Ta3Nb2VN6 [#143], +2.4% equibiaxial strain in (0001) by optB86b-vdW -> average DOS within approximately ±0.4 eV of the Fermi level 0.163 states/eV per atom
PbTiO3 (lead titanate) [#221], lattice fixed to that of BaTiO3 by DFT (PBEsol) -> K0 153 GPa; vs observed: unstrained PbTiO3 (tetragonal perovskite, P4mm): bulk modulus 82.4 GPa (Birch-Murnaghan fit, K0' assumed 4.0, X-ray diffraction compression)
PbZr3O4F6 [#225] by PET-OMAD-S (machine-learned potential) (remark: without LO-TO splitting) -> ω_max(Γ) 642 cm-1
CdMnS2 [#160] by DFT (PBE) (remark: not the ground state) -> length of lattice vector a 4.092 angstrom, c-axis length 19.91 angstrom, ρ 3.995 g/cm³, mean NN distance 2.455 angstrom
face-centered cubic silver by optB88-vdW (remark: doubtful) -> average DOS within approximately ±0.2 eV of the Fermi level 0.273 states/eV per atom
Ta5C3Si2 [#12], at 3 gigapascals by DFT (r2SCAN) -> average DOS within approximately ±0.2 eV of the Fermi level 0.375 states/eV per atom
PbSn [#51] by WC -> cell volume per atom 38.6 Å3/atom
NiTa2O6 (nickel tantalate) [#2], -2% equibiaxial strain in (001) by DFT (PBEsol) -> first-shell Ta bond distance (max.) 2.308 angstrom, relative change in the (001) interplanar spacing 1.676 %
Pd3Ni3GeSi2 [#174] by SevenNet-0 (machine-learned potential) -> cell volume per atom 13.1 Å3/atom
Ru5Pt3Ag2 [#65] by DFT (r2SCAN) -> net magnetization 0.69 μB/atom
CoAl3 [#123], -1.2% strain applied along the [100] axis by RPBE -> average DOS within approximately ±0.2 eV of the Fermi level 0.451 states/eV per atom, average Fermi velocity 5.760 10⁵ m/s, strain energy per atom 1.003 meV atom⁻¹, uniaxial stress (tension positive) -2.183 GPa
Mn2Sb2Te5 [#164], AFM stacking of FM (10-11) layers by DFT-LDA -> theoretical energy gap 0.16 eV
ZrSe2 (zirconium diselenide) [#164] by DFT-LDA -> min. optical phonon freq. at Γ (imag. as negative) 103.8 cm-1
Ca2RuNbO6 [#123], lattice fixed to that of Sr2RuNbO6 by DFT (PBE) -> net magnetization 0.11 μB/atom
NaCl-type cesium fluoride, +2% equibiaxial strain in (001) by MACE-MPA-0 (machine-learned potential) -> min. optical phonon freq. at Γ (imag. as negative) 81.66 cm-1
PdAg3Cu2Sn2 [#6] by PET-OMat-S (machine-learned potential) -> Hill shear modulus 25.81 GPa, Young's modulus (Voigt–Reuss–Hill average) 70.88 GPa
Ce2GaSb4As [#107] by MS2 -> average DOS within approximately ±0.2 eV of the Fermi level 0.868 states/eV per atom
SrCu2O3 [Cmmm], -2% biaxial strain in the (001) plane by DFT (PBE) -> cell volume per atom 13.3 Å3/atom
W2SSe3 [P2/m], +2% biaxial strain in the (001) plane by optB88-vdW -> strain energy per atom 11.41 meV atom⁻¹, average of the two in-plane principal stresses (tension taken as positive) 4.278 GPa
chalcopyrite CdGeAs2 [I-42d] by DFT-LDA -> cell volume per atom 24.3 Å3/atom
MoTi3Ge4 [#146] by RPBE -> average DOS within approximately ±0.2 eV of the Fermi level 0.764 states/eV per atom
ZrNb3C2N2 [#164], ordered P-3m1 structure with 25% unlike-atom pairs by SevenNet-l3i5 (machine-learned potential) -> K0 286 GPa
thortveitite-type indium germanate [#12], -1.6% strain applied along the [100] axis by HSE06@PBE -> theoretical energy gap 3.51 eV; vs observed: unstrained In2Ge2O7 (C2/m): band gap 4.43 eV
Sc2InGaO6 [#146], +1.5% equibiaxial strain in (0001) by DFT (PBE) -> average electron effective mass 0.43 m_e
Zn6S2Se3Te [#156], shear strain of +4.5% between the [0001] and [1-100] directions by HSE06@PBE -> theoretical direct band gap 1.143 eV
Fe3AlSi [Pm-3m] by DFT (PBE) (remark: doubtful) -> average DOS within approximately ±0.2 eV of the Fermi level 0.626 states/eV per atom, spin polarisation near the Fermi level -33.11 %
naquite (iron monosilicide) by hybrid DFT (HSE06) (remark: doubtful: the step to a band edge, which was taken from another method's bands, may not hold here) -> theoretical direct band gap 1.446 eV; vs observed: smallest direct gap 0.07 eV (cubic FeSi (B20), single crystal, 7 K, spectroscopic ellipsometry)
L21 ScAg2In by CHGNet 0.3.0 (machine-learned potential) -> min. optical phonon freq. at Γ (imag. as negative) 72.34 cm-1
TiSnS4 [#74] by DFT (PBEsol) -> ΔEf -0.84 eV per atom
TeSe5 [#1], -1% strain applied along the [001] axis by DFT (PBEsol) (remark: without LO-TO splitting) -> ω_max(Γ) 206 cm-1
ZrSeTe [P-6m2] by DFT (PBEsol) (remark: doubtful: it includes the strain energy of another functional's geometry) -> ΔEf -1.00 eV per atom
AlTiGeN [#187], -3% (0001) biaxial strain, out-of-plane dimension fixed by rev-vdW-DF2 (remark: doubtful: the k-mesh, or the interpolation on it, may be too coarse) -> average DOS within approximately ±0.2 eV of the Fermi level 0.327 states/eV per atom